Formula	Symmetry	observed	Theory	Volume [Å³ per atom]
orthorhombic Ga₄CoBa	Pmma	-	DFT (r2SCAN)	20.1
orthorhombic ZnPtZr	Pnma	-	DFT (r2SCAN)	17.4
monoclinic Sn₂PaK₃Te₆	C2/m	-	r2SCAN+rVV10	36.0
orthorhombic GaNaOS	Pmc2₁	-	DFT (r2SCAN)	18.2
monoclinic Bi₂AsSe	P2/c	-	r2SCAN+rVV10	27.4
cubic Fe₃Ge	Pm-3n	Fe3Ge (P63/mmc): volume = 12.21 Å³/atom (diffraction)	DFT (r2SCAN)	12.4
AlAsTe	P213	-	DFT (r2SCAN)	23.0
cubic IrThBa₂O₆	Fm-3m	-	DFT (r2SCAN)	15.6
orthorhombic ZnRu₂V	Cmcm	-	DFT (r2SCAN)	13.2
LaW2Ge2C	P4/mmm	-	DFT (r2SCAN)	17.0
tetragonal MoVSr₂O₆	I4/mmm	-	r2SCAN+U	12.2
trigonal TiAl₂Sr₃O₉	P-3m1	-	DFT (r2SCAN)	11.3
rhombohedral Np₃CrK₃S₈	R-3m	-	r2SCAN+rVV10	26.7
SrCoRuSi2	I-4m2	-	DFT (r2SCAN)	17.5
triclinic CeS₂I₂	P-1	-	r2SCAN+rVV10	34.1
trigonal Cd₂RbCsSb₂	P-3m1	-	r2SCAN+rVV10	38.0
SrFeNiP2	I-4m2	-	DFT (r2SCAN)	17.2
NaCaPt2P2	Pmc21	-	DFT (r2SCAN)	19.6
AgAu7Ga3	C2/m	-	DFT (r2SCAN)	18.6
hexagonal SnIrCa	P-62m	-	DFT (r2SCAN)	21.4
IrPdZnGa	F-43m	-	DFT (r2SCAN)	13.9
triclinic Ta₂TiRa₃O₉	P-1	-	r2SCAN+U	14.4
rhombohedral Co₁₂Mn₅Y₂	R-3m	-	DFT (r2SCAN)	13.5
orthorhombic Cu₄PtPd	Cmcm	-	DFT (r2SCAN)	12.8